Computed values

1. Y2NAs [P3m1]: HSE06@PBE theoretical bandgap 1.85 eV
2. monoclinic HfO2 [P2_1/c, no. 14], biaxial ε∥ = +1%, (010) plane: LDA conduction-band effective mass 1.54 mₑ
3. trigonal HfAl2ZnO6 [P-3m1, no. 164]: PBE+D3(BJ) volume per atom 11.3 Å^3/atom
4. orthorhombic WNbO4 [Cmmm, no. 65], biaxial ε∥ = +2.4%, (001) plane: LDA DOS near EF (about ±0.2 eV) 0.490 states/eV per atom
5. V3NbC4 [Cmmm]: PET-OMat-S (machine-learned potential) volume per atom 9.7 Å^3/atom
6. monoclinic Cu6SeS5 [Cm, no. 8]: PBEsol DOS near EF (about ±0.4 eV) 0.345 states/eV per atom
7. trigonal Ga2PAs [P3m1, no. 156]: PBEsol volume per atom 21.3 Å^3/atom
8. baddeleyite-type TiO2: PBEsol (remark: without LO-TO splitting) maximum zone-center phonon frequency (no LO-TO splitting) 778 cm⁻¹ [experiment: TiO2 (rutile, P42/mnm): highest zone-centre phonon 826 cm⁻¹ (Raman)]
9. trigonal Sn3S5Se [P3m1, no. 156]: PET-MAD-S 1.6+D3(BJ) (machine-learned potential) volume per atom 23.4 Å^3/atom
10. L12 FePd3: PET-OMat-S (machine-learned potential) GH 65.55 GPa, polycrystalline Young's modulus (Hill) 170.9 GPa, second-order elastic constant C11 196.6 GPa, second-order elastic constant C12 119.5 GPa, second-order elastic constant C44 93.59 GPa, ν_VRH 0.304 [experiment: C11 206 GPa (L12 ordered (Cu3Au type), 80 K), C44 90 GPa (L12 ordered (Cu3Au type), 80 K)]
11. tetragonal Al2AsSb [P4/mmm, no. 123], under 4 GPa: PET-OMAD-S (machine-learned potential) volume per atom 19.6 Å^3/atom
12. Au [Fm-3m]: BLYP volume per atom 19.4 Å^3/atom [experiment: volume 16.88 Å³/atom (293 K, diffraction)]